compound, space group, system, theory, remark, result, experimental value
La2AsBi, Imma, -, SG4, doubtful: it includes the strain energy of another functional's geometry, ΔE vs. R-3m order 28.21 meV per atom, -
NiSi, Pmmn, -, HSEsol, -, calculated band gap 0.0 eV, "NiSi (Pnma): band gap = 0 eV (a metal, no gap)"
ZnPd2Ni5, I4/mmm, -, r2SCAN, -, ρ_calc 9.903 g/cm3; mean nearest-neighbor separation 2.510 Å; unit cell dimension a 3.698 Å; c-axis lattice parameter 14.02 Å; mean distance between the nickel site and the 12 closest atoms 2.561 Å, -
C10H8N2S, P-1, P = 4.5 GPa, HSE06+D3(BJ), -, electron band mass 2.31 m_e, -